Calculated properties

r2SCAN predicts that the nickel manganese oxide NiMn2O4 (space group Fdd2, orthorhombic) has a computed energy band gap of 1.06 eV.
r2SCAN+rVV10 gives the barium silver phosphide BaAgP (space group I41md, tetragonal) a computed energy band gap of 0.44 eV.
r2SCANh gives Ba3N2(CN2)2 (space group C2/m) a computed energy band gap of 1.41 eV.
HSE06 predicts that Lu2Hf2O7 (space group P1) has a computed energy band gap of 5.52 eV.
r2SCAN gives CsKLi2Br4 (space group I-4) a computed energy band gap of 4.79 eV.
r2SCAN predicts that the sodium hydride NaH (space group Pm-3m, cubic) has a computed energy band gap of 1.60 eV.
r2SCAN predicts that ScTiTa2CN3 (space group P3m1, trigonal) has a computed energy band gap of 0.00 eV.
HSE06 predicts that NaTlCl2 (space group Cmcm) has a computed energy band gap of 4.21 eV.
HSE06 predicts that Mn7SiO12 (space group P42/nmc, tetragonal) has a computed energy band gap of 1.92 eV.
HSE06 gives MoF3 (space group Pm-3m) a computed energy band gap of 4.11 eV.
PBE gives the yttrium rhodium silicide YRh2Si2 (space group Fmmm, orthorhombic) (no spin) a computed energy band gap of 0.00 eV.
DD-r2SCANH with spin-orbit coupling predicts that TlOBr (space group R-3m) has a computed energy band gap of 1.39 eV.
HSE06 predicts that the sodium silver mercury fluoride NaAgHg2F6 (space group R3, rhombohedral) has a computed energy band gap of 2.17 eV.
r2SCAN+rVV10 gives perovskite ScCrO3 a computed energy band gap of 2.37 eV.
r2SCAN gives the Sc-Co-Ga compound ScCo2Ga (space group Fm-3m, cubic) a computed energy band gap of 0.00 eV.
G0W0 with spin-orbit coupling predicts that Rb2I3Br3 (space group P21/m, monoclinic) has a computed energy band gap of 3.56 eV.
HSE06 gives cubic K2SiH6 (space group Fm-3m) a computed energy band gap of 3.11 eV.
HSE06 predicts that the potassium europium oxide KEuO2 (space group R-3m, rhombohedral) has a computed energy band gap of 3.27 eV.
GW (G0W0@r2SCAN) predicts that the hafnium zirconium iridium antimonide HfZr2Ir3Sb3 (space group P3m1, trigonal) (start: r²SCAN) has a computed energy band gap of 1.93 eV.
HSE06 gives PbBiO2I (space group P4/nmm) a computed energy band gap of 0.54 eV. In experiments on PbBiO2I (alloy, I4/mmm), the band gap is 2.39 eV (optical absorption edge).
HSE06 predicts that LuZnScTe4 (space group C2/m) has a computed energy band gap of 1.16 eV.
HSE06 gives the sodium barium arsenide NaBaAs (space group P63/mmc, hexagonal) a computed energy band gap of 1.17 eV.
HSE06 predicts that α-quartz SiO2 (space group P3221, trigonal) has a computed energy band gap of 7.78 eV. In the lab, it shows a band gap of 9.0 eV (quartz, approximate).
r2SCAN predicts that Cs2Au2ICl5 (space group Pmm2) has a computed energy band gap of 0.44 eV.
r2SCAN+rVV10 gives LiEuSb (space group P-6m2) a computed energy band gap of 0.00 eV.
r2SCAN gives the lithium gallium fluoride LiGaF4 (space group Cmmm, orthorhombic) a computed energy band gap of 6.62 eV.
HSE06 gives KMn4AsS3 (space group I4mm, tetragonal) a computed energy band gap of 0.34 eV.
r2SCAN+rVV10 predicts that the cesium cobalt manganese fluoride Cs2CoMnF6 (space group I4/mmm, tetragonal) has a computed energy band gap of 1.58 eV.
r2SCAN predicts that the copper iron sulfide CuFe2S3 (space group Imm2, orthorhombic) has a computed energy band gap of 0.00 eV.
TASK gives the lithium gallium sulfide Li5GaS4 (space group P21/m, monoclinic) a computed energy band gap of 4.27 eV.
HSE06 gives BaCuScTe3 (space group Cmcm) a computed energy band gap of 0.92 eV.
r2SCAN predicts that Sr2YAgSe4 (space group Cmmm) has a computed energy band gap of 2.25 eV.